Computed values

| compound | symmetry | case | method | remark | result | expt. |
|---|---|---|---|---|---|---|
| NaAlSe2 | C2, No. 5 | - | r2SCAN | - | CBM effective mass 0.37 m_0 | - |
| Ba2BeN2 | I4/mmm, No. 139 | +1.5% uniaxial strain along [100], other dimensions held | PBEsol | - | energy relative to the unstrained structure 1.286 meV per atom; uniaxial normal stress (compression negative) 1.512 GPa | - |
| wurtzite beryllium oxide | - | +2% uniaxial strain along [1-100] | PBEsol | - | V/N 6.9 Å³ per atom | unstrained BeO (P63mc): volume = 6.90 Å³/atom (diffraction) |
| alpha-titanium | P63/mmc, No. 194 | - | HISS | - | minimum optical phonon frequency ω_min at the Γ point (imaginary modes negative) -58.49 cm⁻¹ | - |
| ordered Mo0.25W0.75O3 | P4, No. 75 | - | r2SCAN+rVV10 | doubtful: the cell and its end members may not have kept one structure | enthalpy of mixing ΔH_mix from the P4/ncc end members WO3 and MoO3 2.859 meV per atom | - |
| RbGaH4 | F-43m, No. 216 | - | PBEsol | - | minimum optical phonon frequency ω_min at the Γ point (imaginary modes negative) 80.25 cm⁻¹; average high-frequency dielectric constant 2.827; orientationally averaged refractive index in the long-wavelength limit 1.681; birefringence (n_e − n_o) 0.000 | - |
| TaNbCuAl3 | R3m, No. 160 | - | PBEsol | without LO-TO splitting | highest-frequency Γ mode without LO–TO splitting 547 cm⁻¹ | - |
| AgMg2AlS4 | I-42m, No. 121 | - | PET-MAD-S 1.6 (machine-learned potential) | - | isotropic shear modulus μ (Hill approximation) 20.73 GPa; Hill Young's modulus E_H 56.03 GPa; elastic constant C11 80.78 GPa; elastic constant C12 55.08 GPa; elastic constant C13 54.63 GPa; elastic constant C33 75.34 GPa | - |
| ordered In0.2Ga0.8P0.4As0.6 | R3m, No. 160 | - | HSE06 | without LO-TO splitting | highest-frequency Γ mode without LO–TO splitting 378 cm⁻¹ | - |
| TaVCSi | P-3m1, No. 164 | - | HSE06 | - | computed E_gap 0.00 eV | - |
| TaPt | P4/nmm, No. 129 | +3% biaxial strain in the (100) plane | optB88-vdW | - | V/N 17.3 Å³ per atom | - |
| silver zinc phosphate | I-4, No. 82 | -1.6% biaxial strain in the (001) plane | HSE06 | - | computed minimum direct band gap 4.359 eV; energy relative to the unstrained structure 1.446 meV per atom; avg. in-plane stress (+ = tension) -0.995 GPa | - |
| YZrSnC | P63mc | - | r2SCAN | - | enthalpy of formation -0.82 eV atom⁻¹ | - |
| KBaBiI6 | P312, No. 149 | - | PBEsol | - | computed E_gap 2.87 eV | - |
| V2Fe | P-3m1, No. 164 | - | r2SCAN | without LO-TO splitting | highest-frequency Γ mode without LO–TO splitting 319 cm⁻¹ | - |
| PbSi5 | C2/m, No. 12 | -1.2% biaxial strain in the (001) plane | PBEsol | without LO-TO splitting | highest-frequency Γ mode without LO–TO splitting 497 cm⁻¹ | - |
| Mo6CuAl | Pm-3, No. 200 | - | LDA | doubtful | density of states within about 0.2 eV of the Fermi energy 0.613 states/eV per atom | - |
| ordered GeS0.5Te1.5 | Cm, No. 8 | on the lattice of Si2STe3 | rVV10 | - | density of states within about 0.2 eV of the Fermi energy 0.499 states/eV per atom | - |
| ordered Ge0.5Si2.5C | Amm2, No. 38 | - | PET-OMAD-S (machine-learned potential) | without LO-TO splitting | highest-frequency Γ mode without LO–TO splitting 641 cm⁻¹ | - |
| ordered PtAl0.75Ga0.25 | Im-3m, No. 229 | - | RPA@r2SCAN | doubtful: the cell and its end members may not have kept one structure | enthalpy of mixing ΔH_mix from the Pm-3m end members PtAl and PtGa 3.607 meV per atom | - |
| TiPtSi | F-43m, No. 216 | +2% biaxial strain in the (110) plane | PET-MAD-S 1.6 (machine-learned potential) | - | energy relative to the unstrained structure 12.53 meV per atom; avg. in-plane stress (+ = tension) 5.648 GPa | - |
| ordered BaZn0.75Cd0.25Sn | Imm2, No. 44 | - | r2SCAN | - | V/N 32.4 Å³ per atom | - |
| LaAu4Pd | F-43m, No. 216 | - | PET-MAD-S 1.6 (machine-learned potential) | - | minimum optical phonon frequency ω_min at the Γ point (imaginary modes negative) 18.60 cm⁻¹ | - |
| SbOCl2Br | C2/m, No. 12 | - | GW (G₀W₀@r2SCAN) | - | computed minimum direct band gap 3.111 eV | - |
| Mn8N | Fm-3m, No. 225 | - | PBEsol | doubtful | incompressibility 234 GPa | - |
| TiGeSi | P4/mmm | - | vdW-DF2 | - | density of states within about 0.2 eV of the Fermi energy 1.001 states/eV per atom | - |
| Nb4CN3 | P2/m, No. 10 | - | BLYP | - | V/N 11.3 Å³ per atom | - |
| B7N5P2 | I-4m2 | at 5 GPa | GFN1-xTB (tight binding) | - | V/N 7.4 Å³ per atom | - |
| diphosphorus trisulfide | Pnma, No. 62 | - | rVV10 | - | enthalpy of formation -0.13 eV atom⁻¹ | P2S3 (phase not stated): formation enthalpy = -19.2 kcal/mol (298 K) |
| Mo5RuCuAl | Pmm2, No. 25 | - | HSE06 | - | density of states within about 0.2 eV of the Fermi energy 0.444 states/eV per atom | - |
| La2Ni8AlSi | Immm, No. 71 | - | PBEsol | - | incompressibility 146 GPa | - |
| TiCoIrSn | I-4m2 | - | SevenNet-0 (machine-learned potential) | doubtful: it relaxed to a cell whose proportions differ from the given one's by over 8%; without LO-TO splitting | highest-frequency Γ mode without LO–TO splitting 184 cm⁻¹ | - |